compound; symmetry; theory; atomic volume [Å³ per atom]; lab value
Ca5GaSi2; I4/mcm; r2SCAN; 28; -
Mo2N3Ti; P63/mmc; PBE; 10; -
KPd2Sb2; I4/mmm; r2SCAN; 25; -
Gd2MgSe4; I-42d; r2SCAN; 28; -
CrMnO4; P2/c; r²SCAN+U; 9; CrMnO4 (Cmcm): volume = 12.84 Å³/atom (298 K, diffraction)
FeLiMn2O4; I-4; r2SCAN; 12; -
Li2TiTeO6; R3; r2SCAN; 11; -
Cl2Hg3Te2; I213; PBE; 32; volume = 29.01 Å³/atom (diffraction)